{"formula": "cubic FeNi", "sg": "Pm-3m", "xc": "RPBE", "net magnetic moment μ [μB per atom]": 1.8, "expt.": "Fe0.5Ni0.5 (alloy, Fm-3m): saturation moment per atom = 1.65 μB (magnetisation)"}
{"formula": "orthorhombic NiCoMn2", "sg": "Pmmm", "case": "ε_biax = +2.25% in the (100) plane", "xc": "DFT (PBE)", "net magnetic moment μ [μB per atom]": 0.3}
{"formula": "monoclinic VRuO4", "sg": "P2_1/c", "case": "lattice fixed to that of RuNbO4", "xc": "DFT (PBE)", "net magnetic moment μ [μB per atom]": 0.2}
{"formula": "rhombohedral ordered GdSe0.5Te0.5", "sg": "R-3m", "xc": "DFT (PBE)", "net magnetic moment μ [μB per atom]": 0.0}
{"formula": "hexagonal ReMo3S6Se2", "sg": "P-6m2", "case": "+1.5% [1-100] uniaxial strain", "xc": "PBE+D3(BJ)", "net magnetic moment μ [μB per atom]": 0.0}
{"formula": "monoclinic W2CoFeO8", "sg": "P2", "xc": "DFT (PBE)", "net magnetic moment μ [μB per atom]": 0.6}
{"formula": "trigonal Cu2NiCo", "sg": "P3m1", "case": "ε_biax = -1.6% in the (0001) plane", "xc": "DFT (PBE)", "net magnetic moment μ [μB per atom]": 0.5}
{"formula": "CuCl2", "case": "isolated sheet, strained +2% along both in-plane axes", "xc": "HSEsol", "net magnetic moment μ [μB per atom]": 0.3}
{"formula": "trigonal EuGeP2", "sg": "P3m1", "xc": "DFT (PBEsol)", "net magnetic moment μ [μB per atom]": 1.7}
{"formula": "Ba2NiWO6", "sg": "Fm-3m", "case": "+6.75% shear strain between [110] and [001]", "xc": "PBE+U", "net magnetic moment μ [μB per atom]": 0.2}
{"formula": "CoPtAl2", "sg": "P4/mmm", "xc": "BLYP", "net magnetic moment μ [μB per atom]": 0.2}
{"formula": "trigonal GdYO3", "sg": "P3m1", "xc": "DFT (PBE)", "net magnetic moment μ [μB per atom]": 1.4}
{"formula": "cubic Cu3Ru5", "sg": "Im-3m", "xc": "DFT (PBEsol)", "net magnetic moment μ [μB per atom]": 0.4}
{"formula": "rhombohedral ZrTi2PbO6", "sg": "R32", "xc": "DFT (PBEsol)", "net magnetic moment μ [μB per atom]": 0.2}
{"formula": "6H-perovskite Ru2Ba3NaO9", "xc": "DFT (r2SCAN)", "remark": "not the ground state", "net magnetic moment μ [μB per atom]": 0.3}
{"formula": "tetragonal NbTiO4", "sg": "I-4m2", "case": "+4.5% [001] uniaxial strain", "xc": "AM05", "net magnetic moment μ [μB per atom]": 0.1}
{"formula": "cubic VNa8P4", "sg": "Fd-3m", "xc": "DFT (PBE)", "net magnetic moment μ [μB per atom]": 0.1}
{"formula": "CoCu", "sg": "R-3m", "xc": "vdW-DF-C09", "net magnetic moment μ [μB per atom]": 0.7}
{"formula": "cochromite (Cr2CoO4)", "xc": "PBE+U", "net magnetic moment μ [μB per atom]": 1.3, "expt.": "saturation moment per atom = 0.0257 μB (spinel)"}
{"formula": "orthorhombic VNb3O8", "sg": "Cmmm", "case": "-3% [010] uniaxial strain", "xc": "vdW-DF", "remark": "not the ground state", "net magnetic moment μ [μB per atom]": 0.3}
{"formula": "orthorhombic FeSi2", "sg": "Fmmm", "case": "lattice fixed to that of FeGe2", "xc": "DFT (PBEsol)", "net magnetic moment μ [μB per atom]": 0.0}
{"formula": "V2LiO4 spinel", "case": "uniaxially strained by -4.5% along [001], zero transverse strain", "xc": "SCAN", "net magnetic moment μ [μB per atom]": 0.4}
{"formula": "Cs2TlNiF6", "sg": "Fm-3m", "xc": "DFT (PBE)", "net magnetic moment μ [μB per atom]": 0.1}
{"formula": "MgMnOS", "sg": "Cm", "xc": "DFT (r2SCAN)", "net magnetic moment μ [μB per atom]": 0.0}
{"formula": "tetragonal Mn2CdGeO5", "sg": "P4/nmm", "xc": "PBE+U", "net magnetic moment μ [μB per atom]": 0.0}
{"formula": "BaVSe3", "sg": "P63/mmc", "case": "spins ferromagnetic", "xc": "DFT (PBEsol)", "net magnetic moment μ [μB per atom]": 0.2}
{"formula": "Ni", "sg": "Fm-3m", "case": "at 6 GPa", "xc": "DFT (r2SCAN)", "net magnetic moment μ [μB per atom]": 0.7, "expt.": "Ni (Fm-3m) at ambient pressure: saturation moment per atom = 0.6 μB (bulk value)"}
{"formula": "orthorhombic Ni9PtFeMn", "sg": "Amm2", "case": "+3% [100] uniaxial strain", "xc": "DFT (PBEsol)", "net magnetic moment μ [μB per atom]": 1.0}
{"formula": "orthorhombic Mn2Co2MgO8", "sg": "Imm2", "xc": "PBE+U", "net magnetic moment μ [μB per atom]": 0.5}
{"formula": "orthorhombic NiCaNa2F7", "sg": "Ima2", "xc": "DFT (r2SCAN)", "net magnetic moment μ [μB per atom]": 0.1}
{"formula": "monoclinic AlCu3Ni2", "sg": "Pm", "xc": "WC", "net magnetic moment μ [μB per atom]": 0.1}
{"formula": "Na6Cr2O7", "sg": "Pc", "xc": "PBE+U", "net magnetic moment μ [μB per atom]": 0.3}